PBEsol run on Sn2FeLiO6 [#146], 120° magnetic spiral finished: average nearest-neighbor distance = 1.980 Å
MN15 run on PbSnCs2Se6 [#1] finished: computed direct band gap = 2.583 eV
LDA run on TaCs3S4 [#121] finished: heat of formation = -1.39 eV per atom
GW (G0W0@HSE06) run on vacancy-ordered double perovskite PtRb2Cl6, +1% biaxial strain parallel to (001) finished: computed band-gap energy = 4.82 eV
PBEsol run on NiAgCo4 [#187] finished: lowest optical phonon frequency at Γ (imaginary shown as negative) = 59.13 1/cm
PBEsol run on C40 TaSi2 [#181], -1.5% biaxial strain parallel to (0001) finished: average volume per atom = 14.0 Å³ per atom; vs measured: unstrained TaSi2 (P6422): volume 14.47 Å³/atom (diffraction)
r²SCAN run on SnY2C [#194], uniaxial strain ε = -1.2% along [11-20] finished: cell length a = 3.636 Å, length of lattice vector c = 15.74 Å, density ρ = 5.732 g cm⁻³, average nearest-neighbor distance = 2.691 Å, shortest Sn–X distance (X in the first shell) = 3.330 Å, longest Sn–X distance (X = first-shell neighbor) = 3.636 Å
rev-vdW-DF2 run on CdMg2Br6 [#12] (remark: doubtful) finished: hole eff. mass (directional harmonic avg.) = 1.609 m_e